First-principles data

| Compound | Space group | Case | Theory | Remark | Result | expt. |
|---|---|---|---|---|---|---|
| Fe₂HfO₆Sr | P6̄m2, #187 | - | rMS-RPBEl | - | mean density of states in a window of roughly ±0.2 eV centred on EF 0.425 states/eV per atom; spin polarization near the Fermi level -79.31 %; largest on-site spin moment 4.038 Bohr magnetons | - |
| Al₄Co₂Cu | R3̄m, #166 | - | MACE-MPA-0 (machine-learned potential) | - | Hill-averaged shear modulus GH 67.93 GPa; VRH-averaged elastic modulus E 175.8 GPa; elastic stiffness coefficient c11 254.6 GPa; elastic stiffness coefficient c12 100.6 GPa; elastic stiffness coefficient c13 81.62 GPa; elastic stiffness coefficient c33 247.0 GPa | - |
| As₂BrCa₄H | R3̄m, #166 | - | HSE06 | doubtful: it includes the strain energy of another functional's geometry | formation energy from the elements -1.30 eV per atom | - |
| IrSiTi | Pnma, #62 | under 10 GPa pressure | PBEsol | - | calculated electronic band gap 0.00 eV | - |
| Pb₃Se₂Te₂Zn | R3̄m, #166 | - | r2SCAN | - | formation energy from the elements -0.48 eV per atom | - |
| AgC₂KN₂ | R3̄m, #166 | -2% uniaxial strain parallel to [11̄00] | LDA | - | calculated electronic band gap 3.22 eV | - |
| ordered Ba₀.₂₅Sr₀.₂₅Ca₀.₅ZnGe | C2/m, #12 | fixed BaSrCa₂Zn₄Sn₄ cell | r2SCAN | doubtful | mean density of states in a window of roughly ±0.4 eV centred on EF 0.144 states/eV per atom | - |
| Ge₃NiPt₂Ti₃ | P3m1, #156 | - | PBEsol | - | bulk modulus B 163 GPa | - |
| Mg2Ta2O7 | C2/m | - | HSE06 | - | electron effective mass m* 1.71 m0 | - |
| Co2AlSn2 | P-3m1 | - | MACE-MPA-0 (machine-learned potential) | - | Hill-averaged shear modulus GH 60.09 GPa; VRH-averaged elastic modulus E 156.4 GPa; elastic stiffness coefficient c11 204.6 GPa; elastic stiffness coefficient c12 99.67 GPa; elastic stiffness coefficient c13 85.19 GPa; elastic stiffness coefficient c33 232.2 GPa | - |
| Ag2CuSiSe4 | I-42m | - | HSE06 | - | calculated electronic band gap 0.00 eV | - |
| HfTaMn2 | Cmmm | - | PBEsol | - | mean density of states in a window of roughly ±0.4 eV centred on EF 0.865 states/eV per atom; spin polarization near the Fermi level -17.41 %; largest on-site spin moment 0.291 Bohr magnetons; energy relative to the ordered P4/mmm structure 5.650 meV per atom | - |
| monoclinic CBr4 | C2/c | - | r2SCAN+D3(BJ) | - | electron effective mass m* 2.94 m0 | - |
| ordered Cs₁.₅Na₁.₅Bi | P3m1, #156 | - | r2SCAN | - | formation energy from the elements -0.48 eV per atom | - |
| C₂CrFeNa₆O₁₄Si₂ | Pm, #6 | - | LDA+U | not the ground state | largest on-site spin moment 4.212 Bohr magnetons | - |
| NbPt₆Zn | Amm2, #38 | - | PBEsol | - | volume 15.0 Å^3/atom | - |
| MnFe3S4 | P-42m | on the lattice of MnFe3Se4 | PBEsol | - | calculated electronic band gap 0.00 eV | - |
| AuCu₅ | Pmmn, #59 | -0.75% uniaxial strain parallel to [001] | r2SCAN | - | longest Au–neighbour distance in the first coordination sphere 2.646 Å; mean transverse strain ε_trans 0.273 % | - |
| C₂N₂NbTi₃ | R3m, #160 | - | r2SCAN | - | lattice parameter along the a axis 3.060 Å; lattice parameter c 29.96 Å; ρ 5.917 g/cm³; average nearest-neighbour interatomic distance 2.143 Å | - |
| SnTiSe3Te | Cm | - | LDA | - | mean density of states in a window of roughly ±0.2 eV centred on EF 0.247 states/eV per atom | - |
| Cu₂F₁₂Mg | P4̄m2, #115 | - | r2SCAN+D3(BJ) | - | volume 12.7 Å^3/atom | - |
| rock-salt SZn | Fm3̄m, #225 | initial structure: rock salt | CHGNet 0.3.0 (machine-learned potential) | - | volume 16.7 Å^3/atom | SZn (10-layer polytype, P63mc): volume 19.76 Å³/atom (diffraction) |
| Ac₂Cl₂SeTe | P3̄m1, #164 | - | M06-SX | - | calculated smallest direct gap 1.671 eV; hole effective mass (harmonic mean over directions) 0.383 m0 | - |
| Cu₄IrNb | F4̄3m, #216 | - | HISS | - | lowest optical phonon frequency at Γ (imaginary shown as negative) 92.74 cm^-1 | - |
| EuGeLi₂S₄ | I4̄2m, #121 | ε_biax = +1.5% in the (100) plane | r2SCAN | - | largest on-site spin moment 6.551 Bohr magnetons | - |
| Ba₂Cl₂Fe₂OSe₂ | I4/mmm, #139 | - | LDA | - | mean density of states in a window of roughly ±0.2 eV centred on EF 0.556 states/eV per atom; spin polarization near the Fermi level -80.72 %; largest on-site spin moment 3.416 Bohr magnetons | - |
| ordered In₀.₅Ga₀.₅Bi | P3m1, #156 | - | r2SCAN | - | formation energy from the elements -0.02 eV per atom | - |
| alpha-CoNaO₂ | - | +1% uniaxial strain parallel to [11̄00] | GW (G0W0@PBEsol) | - | calculated smallest direct gap 1.768 eV | - |
| C₁₂H₁₆NiO₂S₈ | P1̄, #2 | - | rVV10 | - | lowest optical phonon frequency at Γ (imaginary shown as negative) 46.80 cm^-1 | - |
| N | P6₃/mmc, #194 | under 0.5 GPa pressure | r2SCAN+D3(BJ) | - | electron effective mass m* 1.50 m0 | - |
| Pd₄S | P4̄2₁c, #114 | - | HISS | - | calculated electronic band gap 0.00 eV | - |
| C₆N₆PtRb₂ | P3̄1m, #162 | - | AM05 | - | electron effective mass m* 3.59 m0 | - |